crystal	experiment	functional	mean atomic volume [Å3/atom]
hcp osmium	volume = 13.98 Å³/atom (diffraction)	PBEsol	14